[DFT (PBEsol)] hexagonal CdSe: unit cell dimension a = 4.307 Å, unit-cell parameter c = 7.031 Å, density ρ = 5.627 g cm⁻³, average nearest-neighbor distance = 2.636 Å, shortest interatomic distance involving Cd = 2.636 Å [measured: a = 4.3, c = 7.01 Å (wurtzite, 300 K), density = 5.653 g/cm³]
[DFT (PBEsol)] antifluorite Mg₂Sn, at 1 GPa: unit cell dimension a = 6.693 Å, density ρ = 3.707 g cm⁻³, average nearest-neighbor distance = 2.898 Å, minimum first-shell distance around Mg = 2.898 Å, largest Mg–ligand distance in the first coordination shell = 2.898 Å, volumetric strain = -2.163 % [measured: Mg2Sn (Fm-3m) at ambient pressure: a = 6.765 Å (300 K), density = 3.591 g/cm³]
[DFT (PBEsol)] antifluorite Mg₂Si: unit cell dimension a = 6.324 Å, density ρ = 2.015 g cm⁻³, average nearest-neighbor distance = 2.738 Å, average distance from Si to its 8 nearest neighbors = 2.738 Å [measured: a = 6.353 Å (295 K, powder X-ray diffraction), density = 1.94 g/cm³ (300 K)]
[DFT (PBEsol)] CLi₂N₂ (space group I4/mmm, tetragonal): unit cell dimension a = 3.658 Å, unit-cell parameter c = 8.694 Å, density ρ = 1.539 g cm⁻³, average nearest-neighbor distance = 1.563 Å [measured: a = 3.687, c = 8.668 Å (X-ray diffraction), density = 1.51 g/cm³ (tetragonal)]
[DFT (PBEsol)] B2 AlRh (space group Pm-3m, cubic), -0.5% [111] uniaxial strain: unit cell dimension a = 2.970 Å, density ρ = 8.236 g cm⁻³, average nearest-neighbor distance = 2.561 Å, minimum first-shell distance around Rh = 2.561 Å, largest Rh–ligand distance in the first coordination shell = 2.575 Å, average strain perpendicular to the loading direction = 0.130 % [measured: unstrained AlRh (CsCl type, Pm-3m): a = 2.986 Å; unstrained AlRh (Pm-3m): density = 8.1 g/cm³ (X-ray)]
[DFT (PBEsol)] Mg2SiO4 (space group Fd-3m): unit cell dimension a = 8.077 Å, density ρ = 3.547 g cm⁻³, average nearest-neighbor distance = 1.785 Å, minimum first-shell distance around Si = 1.673 Å, largest Si–ligand distance in the first coordination shell = 1.673 Å [measured: a = 8.06 Å (γ (spinel)), density = 3.56 g/cm³ (spinel, 298 K)]
[rev-vdW-DF2] Ge2STe (space group R3m), +1% biaxial strain in the (0001) plane: unit cell dimension a = 4.044 Å, unit-cell parameter c = 20.31 Å, density ρ = 5.282 g cm⁻³, average nearest-neighbor distance = 2.712 Å, minimum first-shell distance around Ge = 2.611 Å, largest Ge–ligand distance in the first coordination shell = 2.997 Å
[DFT (PBEsol)] β-Sn (space group I41/amd), -2.4% biaxial strain in the (001) plane: unit cell dimension a = 5.688 Å, unit-cell parameter c = 3.209 Å, density ρ = 7.594 g cm⁻³, average nearest-neighbor distance = 2.955 Å, minimum first-shell distance around Sn = 2.955 Å, largest Sn–ligand distance in the first coordination shell = 3.209 Å [measured: unstrained Sn (white tin, I41/amd): a = 5.82, c = 3.17 Å (298 K); unstrained Sn (white, I41/amd): density = 7.265 g/cm³]
[DFT (r2SCAN)] C₂SiZr (space group R3m, rhombohedral), at 10 GPa: unit cell dimension a = 3.241 Å, unit-cell parameter c = 16.68 Å, density ρ = 4.707 g cm⁻³, average nearest-neighbor distance = 1.941 Å, minimum first-shell distance around Si = 1.862 Å, largest Si–ligand distance in the first coordination shell = 1.950 Å
[DFT (PBEsol)] wurtzite InN (space group P6₃mc, hexagonal), +2.4% [11-20] uniaxial strain: unit cell dimension a = 3.527 Å, unit-cell parameter c = 5.670 Å, density ρ = 6.892 g cm⁻³, average nearest-neighbor distance = 2.157 Å, minimum first-shell distance around In = 2.157 Å, largest In–ligand distance in the first coordination shell = 2.165 Å [measured: InN (hexagonal, P63mc): a = 3.548 Å (unstrained); unstrained InN (P63mc): density = 6.88 g/cm³]
[DFT (PBEsol)] HfPtSi (space group F-43m, cubic): unit cell dimension a = 6.049 Å, density ρ = 12.05 g cm⁻³, average nearest-neighbor distance = 2.619 Å, minimum first-shell distance around Si = 2.619 Å, largest Si–ligand distance in the first coordination shell = 2.619 Å
[DFT (PBEsol)] face-centered cubic Pd, at 6 GPa: unit cell dimension a = 3.840 Å, density ρ = 12.48 g cm⁻³, average nearest-neighbor distance = 2.715 Å, minimum first-shell distance around Pd = 2.715 Å, largest Pd–ligand distance in the first coordination shell = 2.715 Å, volumetric strain = -2.690 % [measured: Pd (fcc, Fm-3m) at ambient pressure: a = 3.888 Å, density = 11.99 g/cm³ (293 K)]
[DFT (r2SCAN)] F₆NaSb (space group Fm-3m, cubic), -1.5% [111] uniaxial strain (remark: doubtful): unit cell dimension a = 8.271 Å, minimum first-shell distance around Na = 2.244 Å, largest Na–ligand distance in the first coordination shell = 2.244 Å, average strain perpendicular to the loading direction = 0.677 % [measured: unstrained F6NaSb (Fm-3m): a = 8.184 Å (diffraction)]
[DFT (PBEsol)] A15 Mo₃Si: unit cell dimension a = 4.865 Å, density ρ = 9.110 g cm⁻³, average nearest-neighbor distance = 2.504 Å, average distance from Si to its 12 nearest neighbors = 2.720 Å [measured: a = 4.89 Å (cubic), density = 8.97 g/cm³ (A15, from lattice constants, X-ray)]
[DFT (PBEsol)] wurtzite SZn, (0001) biaxial strain, ε = -1%: unit cell dimension a = 3.741 Å, unit-cell parameter c = 6.242 Å, density ρ = 4.278 g cm⁻³, average nearest-neighbor distance = 2.305 Å, minimum first-shell distance around S = 2.305 Å, largest S–ligand distance in the first coordination shell = 2.315 Å [measured: unstrained SZn (2H wurtzite, P63mc): a = 3.823, c = 6.256 Å (pure end member of linear composition fit); unstrained SZn (wurtzite 2H, P63mc): density = 4.09 g/cm³ (X-ray density)]
[DFT (PBEsol)] HfO₄Si (space group I4₁/amd, tetragonal), at 12 GPa: unit cell dimension a = 6.466 Å, unit-cell parameter c = 5.896 Å, density ρ = 7.290 g cm⁻³, average nearest-neighbor distance = 1.688 Å, minimum first-shell distance around Si = 1.612 Å, largest Si–ligand distance in the first coordination shell = 1.612 Å [measured: HfO4Si (hafnon (zircon type), I41/amd) at ambient pressure: a = 6.572, c = 5.963 Å (synthetic); HfO4Si (hafnon, zircon type, I41/amd) at ambient pressure: density = 7 g/cm³]
[DFT (PBEsol)] WC-type CMo: unit cell dimension a = 2.891 Å, unit-cell parameter c = 2.806 Å, density ρ = 8.825 g cm⁻³, average nearest-neighbor distance = 2.181 Å, minimum first-shell distance around C = 2.181 Å, largest C–ligand distance in the first coordination shell = 2.181 Å [measured: a = 2.91 Å (γ, hP2), density = 8.65 g/cm³ (γ, hexagonal)]
[DFT (PBEsol)] MgZnO2 (space group P3m1), -2% biaxial strain in the (0001) plane: unit cell dimension a = 3.200 Å, unit-cell parameter c = 5.236 Å, density ρ = 4.352 g cm⁻³, average nearest-neighbor distance = 1.957 Å, minimum first-shell distance around Zn = 1.967 Å, largest Zn–ligand distance in the first coordination shell = 1.969 Å
[DFT (PBEsol)] AlN₄Sc₃ (space group I4/mmm, tetragonal), (001) biaxial strain, ε = +1%: unit cell dimension a = 4.448 Å, unit-cell parameter c = 8.646 Å, density ρ = 4.230 g cm⁻³, average nearest-neighbor distance = 2.137 Å, minimum first-shell distance around N = 2.076 Å, largest N–ligand distance in the first coordination shell = 2.247 Å
[DFT (PBEsol)] δ-Al₃Ni₂, at 2 GPa: unit cell dimension a = 3.979 Å, unit-cell parameter c = 4.851 Å, density ρ = 4.951 g cm⁻³, average nearest-neighbor distance = 2.409 Å, minimum first-shell distance around Ni = 2.404 Å, largest Ni–ligand distance in the first coordination shell = 2.698 Å [measured: Al3Ni2 (P-3m1) at ambient pressure: a = 4.036, c = 4.9 Å, density = 4.9 g/cm³]
[DFT (r2SCAN)] A15 V3Ir (space group Pm-3n): unit cell dimension a = 4.761 Å, density ρ = 10.62 g cm⁻³, average nearest-neighbor distance = 2.451 Å [measured: a = 4.788 Å (A15)]
[DFT (PBEsol)] InNaO₂ (space group R-3m, rhombohedral), +1% [0001] uniaxial strain: unit cell dimension a = 3.241 Å, unit-cell parameter c = 16.55 Å, density ρ = 5.620 g cm⁻³, average nearest-neighbor distance = 2.271 Å, minimum first-shell distance around In = 2.211 Å, largest In–ligand distance in the first coordination shell = 2.211 Å [measured: unstrained InNaO2 (CsCl2I type, R-3m): a = 3.235, c = 16.35 Å]
[DFT (r2SCAN)] Li₃Sb (space group Fm-3m, cubic): unit cell dimension a = 6.532 Å, density ρ = 3.398 g cm⁻³, average nearest-neighbor distance = 2.828 Å, average distance from Sb to its 8 nearest neighbors = 2.828 Å [measured: a = 6.56 Å (β, cubic), density = 3.34 g/cm³ (β, BiF3 type, X-ray density)]
[DFT (PBEsol)] AlBaGeH (space group P3m1, trigonal), at 4 GPa: unit cell dimension a = 4.271 Å, unit-cell parameter c = 4.876 Å, density ρ = 5.129 g cm⁻³, average nearest-neighbor distance = 2.121 Å, minimum first-shell distance around Al = 1.733 Å, largest Al–ligand distance in the first coordination shell = 1.733 Å [measured: AlBaGeH (P3m1) at ambient pressure: a = 4.344 Å (295 K, powder X-ray diffraction)]